Calculated properties

Compound; Space group; Case; Method; Remark; Result; lab value
Al; Fm-3m; one argon atom captured by a single vacancy; r2SCAN; "not checked against measurements; the small cell strains the interstitial, raising its energy"; "log10 of the vacancies per host atom needed to trap half of the Ar (100 °C) -49.8; log10 of the vacancies per host atom needed to trap half of the Ar (400 °C) -27.2; log10 of the vacancies per host atom needed to trap half of the Ar (800 °C) -16.7"; -
interstitial H near the interfaces of ZrO2 on an interfacial SiO2 layer on Si(001); -; 1.3 Å into the amorphous SiO2 from interface 1, the upper (001) face of Si against SiO2, bonded to 1 O at charge +1, bonded to 1 Si at charge -1; r2SCAN; "one site in one model; shallow levels aren't counted; its rebonding leaves an atom further out short of a bond; its depth differs with its charge"; "stable charge with the Fermi level at the VBM of Si 1 e; stable charge with the Fermi level at the CBM of Si -1 e"; -
AB-type thermal ALD of CoSi2 on Co/Si-terminated CoSi2(110) (A = Co(iPr-dad)2, B = SiH3N(CH3)2); -; doses: 10 Pa for 2 s then 100 Pa for 10 s, with 5 s purges, iPr-dad: 1,4-diisopropyl-1,4-diazabutadiene; a mean-field microkinetic model on optB88-vdW//rev-vdW-DF2 (worse than guessing on published processes); "this model missed its lab check; the model has no sink for the precursor's carbon, so any that stays limits growth; no growth of CoSi2, with solid Si3N4 favoured; that may be false, as this functional puts deposition too far uphill"; "net Co growth per cycle (200 °C) 0.00 atoms/nm²; net Si growth per cycle (200 °C) 0.00 atoms/nm²; net Co growth per cycle (300 °C) 0.00 atoms/nm²; net Si growth per cycle (300 °C) 0.00 atoms/nm²"; -
amorphous In-Ga-Zn oxide (In:Ga:Zn = 2:1:2); -; Zn atom (bonded to 4 O at 1.92 to 2.03 Å), defect-free, quenched sample 6; r2SCAN; "such values missed their lab check; a learned potential made the glass"; "quadrupole coupling C_Q of ⁶⁷Zn -17.5 MHz; field-gradient asymmetry η 0.54"; -
YAl3N4; Cm; Br substitutional on N (BrN), ordered alloy, Wyckoff position 2a, coordinated by 4 Al at an average distance of 2.02 Å; DD-RSH-CAM; "a lower state may be missing; a less sure level; may be too shallow; not converged with the cell's size"; "transition level above valence band (+1/0) 3.92 eV; transition level below conduction band (+1/0) 0.34 eV"; -
short-circuited V(001)/PbZr0.5Ti0.5O3(001)/V(001) capacitor with a tetragonal P4mm film; -; 16 cation planes thick, ending in (Zr,Ti)O2 below and PbO above, ordered alloy, bcc V strained to fit the film, single domain, at the top electrode; PBEsol on r²SCAN+rVV10 geometries; "the same calculation in r2SCAN+rVV10 missed its lab check; the electrode is strained by up to 5.3%; a band edge is near the Fermi level in r2SCAN+rVV10, so carriers may spill into the film; an interface reacted; carriers spilled into the film in r2SCAN+rVV10, so barriers and fields reflect a pinned band edge, not the interface; includes any change in the interface's bonding"; change in the electron barrier on polarization switching (pointing away from the electrode minus toward it) 0.53 eV; -
beta-Ga2O3; C2/m; Ge on Ga's site next to In on Ga's site, charge +1, on the Ga site with 4 O at 1.84 to 1.87 Å and the Ga site with 6 O at 1.94 to 2.07 Å, atom: O with 1 Ge at 1.76 Å, 1 Ga at 1.87 Å and 1 In at 2.13 Å, 1.8 Å from the defect; HSE06 ΔSCF on r²SCAN geometries; such values missed their lab check; "core-level O 1s binding-energy shift (relative to the same site in the perfect crystal) 1.06 eV; core-level O 1s binding-energy shift (relative to the mean over O's sites in the perfect crystal) 1.19 eV"; -
BaTiO3; P4mm; cleavage on the (101) plane, tetragonal perovskite structure, cut between atomic planes 0.05 Å apart, with O outermost on both sides; r2SCAN; "in r2SCAN the structure is unstable, or nearly so, even before it's strained; may depend on the slab's thickness"; largest atomic magnetic moment (rigidly separated, far apart) 0.32 μB; -
β-Si3N4(0001) with 6.0 NH2 and 6.0 NH per nm²; -; "band of the antisymmetric Hf-N stretch of N bonded to two C and Hf (mixed with the rock of CH3 bonded to N; one mode per cell) at the reacting site after the step N-H* + Hf(NMe2)4 → N-Hf(NMe2)3* + HNMe2, 1.5 nm² cell"; r²SCAN+rVV10; "not checked against measurements; the product may have lower forms; less sure, as it couples to atoms that were held"; infrared intensity (per cell, field normal to the surface) 7.3 km/mol; -
GaN; -; Cr substitutional on Ga (CrGa), neutral charge state, spin moment 3 μB, defect density 1×10²⁰ cm⁻³; r²SCAN + T-matrix and Boltzmann transport; "this method missed its lab check; leaves out scattering by the defect's spin or reorientation"; "mean phonon-defect scattering rate from the mass change alone (1 THz) 0.0029 ns⁻¹; mean phonon-defect scattering rate from the mass change alone (1.5 THz) 0.015 ns⁻¹; mean phonon-defect scattering rate from the mass change alone (2 THz) 0.049 ns⁻¹; mean phonon-defect scattering rate from the mass change alone (3 THz) 0.28 ns⁻¹; mean phonon-defect scattering rate from the mass change alone (4 THz) 1.3 ns⁻¹; mean phonon-defect scattering rate from the mass change alone (6 THz) 9.9 ns⁻¹"; -
fluorinated (-111) surface of monoclinic ZrO2 with 18.0 F atoms per nm²; -; "reaction Zr(acac)2* + F* + Hacac(g) → Zr(acac)3* + HF(g) at a top Zr atom (originally bonded to 6 F; already out on the surface, 6.4 Å from its lattice site), surface: rebuilt, cell area: 1.33 nm²"; RPBE//r²SCAN+rVV10; "not checked against measurements; crowded by its periodic images; the surface has many rebuilt forms, and lower ones may exist; the surface is metastable, as it has a lower form"; reaction energy of the ligand's uptake 1.02 eV; -
reaction of [Ge(H2O)4]²⁺ with H2PO4⁻ in water to give [Ge(H2PO4)(H2O)3]⁺ and H2O; -; ligand, in any protonation state: phosphate; ωB97M-V/SMD//B3LYP-D4 with no outer waters; "this method missed its lab check; the method's mean absolute error on like measurements is 9.3 log units"; "log10 of the binding constant at 25 °C 12.3; standard Gibbs energy of reaction at 25 °C -70.2 kJ/mol"; -
H interstitial in an amorphous In-Ge mixed oxide (In:Ge = 5:1 by moles of metal); -; per-site values, averaged; DD-PBE0; "a learned potential made the glass; not checked against measurements; some of its traps are shallow in r2SCAN, and may ionise in a larger cell"; energy as a hydroxyl beside two trapped electrons less that as a hydride (charge -1) -0.69 eV; -
WSi2; I4/mmm; interstitial W; r²SCAN + transition-state theory with r²SCAN vibrations; "this method missed its lab check on diffusion in compounds; its lowest form is W on Si's site plus Si interstitial; a lower path may exist"; log10 of the defect's own diffusion coefficient in cm²/s at 300 °C (in the basal plane) -16.3; -
Mo(110), with half a layer of O in threefold hollows (2×1); -; "band of the antisymmetric deformation of CH3 bonded to Si (mixed with the antisymmetric deformation of CH3 bonded to N; umbrella of CH3 bonded to N; 7 modes per cell) at the reacting site after the step SiMe3(NMe2) → SiMe3* + NMe2*, 1.1 nm² cell"; PBEsol; "such values missed their lab check in r2SCAN+rVV10; the product may have lower forms"; harmonic wavenumber (intensity-weighted mean) 1381 cm-1; -
the reaction Rh(Cp)* + O* → Rh* + cyclo[CH(O)CHCHCHCH]* on Rh(100); -; -; harmonic transition-state theory on r²SCAN+rVV10//rev-vdW-DF2; the same calculation in rev-vdW-DF2 missed its lab check on barriers; "log10 of the forward rate constant in s⁻¹ (200 °C, per site at unit coverages) -8.2; log10 of the forward rate constant in s⁻¹ (300 °C, per site at unit coverages) -4.8; log10 of the forward rate constant in s⁻¹ (400 °C, per site at unit coverages) -2.4; log10 of the backward rate constant in s⁻¹ (300 °C, per site at unit coverages) 0.3"; -
wurtzite AlN with Sr on 12.5% of the cation sites and Hf on 12.5% of the cation sites; -; stress-free, one quasi-random Al36Sr6Hf6N48 cell; r²SCAN+rVV10; -; "static permittivity perpendicular to c (at fixed strain) 9.88; static permittivity along c (at fixed strain) 11.63"; -
Al/W co-doped orthorhombic Pbcn HfO2 with 6.25% Al and 3.12% W on the cation sites; -; no applied stress, one SQS realization with cell contents Hf29Al2WO64; r²SCAN+rVV10; -; "effective coordination number of O 2.9; mean bond length of O 2.058 Å"; -
ZrC; Fm-3m; -; PBEsol; -; lattice constant a 4.671 Å; a = 4.692 Å
Ge(110):Cl; -; reaction GeCl2(g) + Cl* → GeCl3* (insertion in a surface bond) at a surface Ge atom, lateral cell area of 1.36 nm²; ωB97M-V//r²SCAN+rVV10 with a CCSD(T) cluster correction; "not checked against measurements; includes the strain of a crowded layer"; "adsorption energy before reaction (negative if bound) -0.44 eV; reaction energy (from the separated reactants to the product) 0.57 eV"; -
3C-SiC; F-43m; N on C's site next to a vacancy of Si, in its lowest form at each charge; HSE06; "the spin is unsure; not checked against measurements"; "lowest principal value of the elastic dipole (positive if it expands the crystal) (charge -1, Fermi level at the valence band top) -3.9 eV; middle principal value of the elastic dipole (positive if it expands the crystal) (charge -1, Fermi level at the valence band top) -3.9 eV; highest principal value of the elastic dipole (positive if it expands the crystal) (charge -1, Fermi level at the valence band top) 6.9 eV"; -
SiHCl3 adsorbed on bare bixbyite In2O3(111); -; coverage 0.56 per nm², intact; r²SCAN+rVV10; at best metastable, as a reacted form is lower in r2SCAN+rVV10; "deformation energy of the surface 0.54 eV; deformation energy of the adsorbate 1.98 eV; interaction energy of the deformed adsorbate and surface -3.91 eV; nonlocal dispersion term of the adsorption energy -0.41 eV; zero-point energy change on adsorption 0.02 eV; highest harmonic wavenumber of the adsorbate 2243 cm-1"; -
one S atom on free-standing monolayer h-BN with a single B vacancy whose 3 rim atoms are replaced by O; -; -; transition-state theory on RPBE-D3(0) on r²SCAN+rVV10 geometries; "not checked against measurements; bonds of the sheet break open; the atom probably desorbs more easily than it passes; rough, by a factor of ten or more; no tunnelling"; "log10 of the rate of crossing the barrier through the sheet in s⁻¹ (from where it lands, 25 °C) -26.3; log10 of the rate of crossing the barrier through the sheet in s⁻¹ (from where it lands, 400 °C) -5.0"; -
SiO2 on Si(001) (model 2); -; Si dangling bond (backed by three Si, a centre of the Pb family) with added F near the interface, 1.3 Å into the Si from interface 2; HISS; "one site in one model; the site was built around H, so may be tight; a lower structure may be missing; not checked against measurements"; "passivation reaction energy (negative if exothermic) exchanging atoms with F2 molecules (Fermi level at mid-gap of Si) -4.85 eV; passivation reaction energy (negative if exothermic) from HF, releasing 1/2 H2 (Fermi level at mid-gap of Si) -1.81 eV"; -
single Sn-for-Si substitution 2.8 Å deep in the Si/Ti-terminated C54-TiSi2(131) slab; -; a < b < c setting; BEEF-vdW on rescaled rev-vdW-DF2 geometries; the same calculation in rev-vdW-DF2 missed its lab check on pure metals; "substitution energy (Sn taken from solid α-Sn, Si returned to solid Si) 1.59 eV; segregation energy (from the like site 4.6 Å deep, negative if this site is favored) 0.07 eV"; -
HCl-mediated Al–N bond scission in the AlN model cluster AlF2(H2O)-NHAl(OH)2(H2O) in water; -; with 3 extra waters treated explicitly, 1 mol L⁻¹ preassembled etchant, metal first coordinates the incoming group; r²SCAN-D4/SMD//B3LYP-D4; "this method missed its lab check; the metal has fewer neighbors than in many solids, so may react far more easily than its film; the metal may hold too few waters; ωB97M-V's barriers on metals are below measured ones; forms with a further bridge, which can be much lower, were left out"; "Gibbs energy barrier at 25 °C (largest rise from the reactants or any minimum reached first) 69.7 kJ/mol; log10 of the Eyring rate per bond in s⁻¹ (25 °C, 1 mol/L of preassociated etchant) 0.6"; -
Cl* on Si-terminated tetragonal MoSi2(112) pre-covered with 2.4 (CH3)3CN nm⁻²; -; lateral cell area: 1.65 nm²; optB88-vdW//rev-vdW-DF2; "the same calculation in rev-vdW-DF2 missed its lab check on clean surfaces; the clean surface's cell may differ in width"; change in adsorption energy from the clean surface (positive if weaker) 0.00 eV; -
amorphous Ga-Zn oxide (Ga:Zn = 2:1); -; "O atom (bonded to 2 Ga and 1 Zn; 2.78 Å from the defect) at an O vacancy holding one H (charge +1; as H on metal; the missing O was bonded to 2 Ga and 1 Zn; nearest metals Ga at 1.8 Å, Zn at 2.1 Å, Ga at 2.7 Å, Ga at 3.6 Å and Ga at 3.6 Å)"; LAK on r²SCAN geometries; "such values missed their lab check; a learned potential made the glass"; quadrupole coupling C_Q of ¹⁷O 5.16 MHz; -
Br2 + Se(GeH3)(GeH2OH) → SeBr(GeH3) + GeH2Br(OH) (in water); -; solutes in molecular (undissociated) form, 1 M in pure water, implicit solvation only; PBE0-D3(BJ)/SMD//B3LYP-D4; checked against only a few measurements; Gibbs energy of reaction at 25 °C -98.6 kJ/mol; -
otherwise H-covered Si(001)-2×1, with its top layer of Ge; -; band of the wag of SiH2 bonded to two Ge (one mode per cell) at the reacting site before the step SiH2* → Si* + H2(g) (bridging the two atoms of one dimer (Ge and Ge)), A_cell = 2.4 nm²; r²SCAN+rVV10; not checked against measurements; infrared intensity (per cell, field normal to the surface) 0.0 km/mol; -
clean AlN(10-10) surface; -; ordered monolayer of the alcohol C12H26O (R-OH → RO* + H*, R = dodecyl, H* on a surface anion), 2-molecule cell, 2.59 molecules/nm²; r²SCAN+rVV10 on rev-vdW-DF2 geometries; "this kind of calculation missed its lab check; such changes were mostly too negative"; change in work function on coating (the step in the vacuum level, with no band bending) -0.22 eV; -
amorphous InGaZnO_x (In/Ga/Zn molar ratio 2/3/1); -; Ga atom (bonded to 5 O at 1.90 to 2.00 Å), defect-free, melt-quenched sample 4; r2SCAN; "such values missed their lab check; a learned potential made the glass"; "quadrupole coupling C_Q of ⁷¹Ga -15.7 MHz; field-gradient asymmetry η 0.86"; -